Computed values

GW (G0W0@LDA) predicts that B1 calcia ((001)-plane biaxial strain: +1.2%) has a calculated smallest direct gap of 6.593 eV. When unstrained CaO (NaCl structure, Fm-3m) is measured, the smallest direct gap is 6.88 eV (2 K, at X).

HSE06@PBE gives vacancy-ordered double perovskite Cs2SnBr6 (Fm-3m) a calculated smallest direct gap of 2.463 eV.

GGA-PBE predicts that c-boron nitride (P = 12 GPa) has a calculated smallest direct gap of 8.997 eV. Measurements on BN (hexagonal (layered), P63/mmc) find a smallest direct gap of 6.42 eV (film, 300 K, photocurrent excitation spectroscopy).

HSE06@PBE predicts that zincblende cadmium(II) sulfide (F-43m) ((111)-plane biaxial strain: -1.5%) has a calculated smallest direct gap of 2.015 eV. As measured, unstrained CdS (cubic, F-43m) has a band gap of 2.41 eV.

HSE06@PBE gives α-quartz silicon dioxide (biaxially strained by +3% in the (0001) plane, cell otherwise fixed) a calculated smallest direct gap of 7.820 eV. In the lab, unstrained SiO2 (P42/mnm) shows an optical gap of 8.75 eV (single crystal, 290 K, optical absorption threshold).

GGA-PBEsol predicts that wurtzite boron phosphide (P6₃mc) has a calculated smallest direct gap of 2.684 eV. As measured, BP (F-43m) has a smallest direct gap of 4.25 eV (film, photo- and electroreflectance).

PBE0@PBE predicts that BeZnSe₂ (R3m) ((0001)-plane biaxial strain: +1.5%) has a calculated smallest direct gap of 4.083 eV.

GGA-PBEsol gives ordered Sc₀.₅In₀.₅N (P-4m2) a calculated smallest direct gap of 1.930 eV.

PBE0 gives LaYO3 (P3m1) a calculated smallest direct gap of 6.733 eV.

HSE06@PBE gives CuAu-ordered Ga₀.₅Al₀.₅As a calculated smallest direct gap of 1.845 eV.

GGA-PBE gives ordered Sc₀.₇₅Al₀.₂₅N (I4/mmm) ((001)-plane biaxial strain: +0.5%) a calculated smallest direct gap of 0.338 eV.

LDA gives ScAlN2 (P4/mmm) (+3.6% uniaxial strain along [110], other dimensions held) a calculated smallest direct gap of 0.534 eV.

GW (G0W0@PBE) gives Ga₃P₂Sb (I-4m2) a calculated smallest direct gap of 1.190 eV. Experimentally, Ga3P2Sb (alloy, F-43m) has a band gap of 1.7 eV (film, spectroscopic ellipsometry).

PBE0 gives wurtzite aluminum nitride a calculated smallest direct gap of 6.263 eV. When it is measured, the band gap is 6.3 eV (2H wurtzite, direct).

optB88-vdW gives Cs₂AgYCl₆ (Fm-3m) a calculated smallest direct gap of 4.226 eV.

HSE06@PBE gives layered α-lithium metaaluminate (-3% axial strain in the [0001] direction) a calculated smallest direct gap of 8.467 eV.

HSE06@PBE predicts that zincblende gallium(III) phosphide ((001)-plane biaxial strain: -0.8%) has a calculated smallest direct gap of 2.855 eV. Experimentally, unstrained GaP (F-43m) has a smallest direct gap of 2.78 eV (298 K, at zone centre).

HSE06@PBE predicts that CaAlSiH (P3m1) (biaxially strained by -3% in the (0001) plane, cell otherwise fixed) has a calculated smallest direct gap of 1.904 eV.

GGA-PBE gives gamma-cuprous bromide a calculated smallest direct gap of 0.372 eV. Experiment gives it a band gap of 3.08 eV (direct).

PBE0 predicts that zincblende Si₀.₅Ge₀.₅ has a calculated smallest direct gap of 3.422 eV.

TASK predicts that defect chalcopyrite cadmium thiogallate (I-4) (P = 1.5 GPa) has a calculated smallest direct gap of 3.844 eV. Experiment gives CdGa2S4 (thiogallate, I-4) at ambient pressure a smallest direct gap of 3.25 eV (300 K, forbidden transition, optical).

r²SCAN0 predicts that AlB2N2P (P3m1) has a calculated smallest direct gap of 3.302 eV.

HSE06@PBE gives α-boron a calculated smallest direct gap of 2.289 eV. Experimentally, B (amorphous) has a smallest direct gap of 2.08 eV (298 K, onset of direct absorption, tentative assignment, 0.37 um film, optical absorption).

r²SCAN gives cubic perovskite cesium cadmium fluoride a calculated smallest direct gap of 5.191 eV.

HSE gives antifluorite Mg2Ge (Fm-3m) (at 4.5 GPa) (remark: doubtful: the step to a band edge, which was taken from another method's bands, may not hold here) a calculated smallest direct gap of 2.247 eV. In experiments on Mg2Ge (Fm-3m) at ambient pressure, the smallest direct gap is 1.64 eV.

GW (G0W0@PBE) predicts that antifluorite lithium selenide (+1.6% axial strain in the [001] direction) has a calculated smallest direct gap of 5.038 eV.

PBE0 predicts that antifluorite lithium telluride has a calculated smallest direct gap of 4.693 eV.

GGA-PBE gives B1 sodium fluoride (+2% axial strain along [111] at fixed cross-section) a calculated smallest direct gap of 5.994 eV. When unstrained NaF (Fm-3m) is measured, the band gap is 11.5 eV (approximate).

GGA-PBE predicts that antifluorite disodium sulfide (Fm-3m) (P = 6 GPa) has a calculated smallest direct gap of 2.978 eV.

PBE0@PBE gives AlBP2 (P-4m2) (-1.5% biaxial strain in the (110) plane) a calculated smallest direct gap of 1.917 eV.

GW (G0W0@PBE) predicts that B2AsSb (P-4m2) (+2.4% biaxial strain in the (001) plane) has a calculated smallest direct gap of 1.055 eV.

LDA predicts that GaBP2 (P3m1) has a calculated smallest direct gap of 0.973 eV.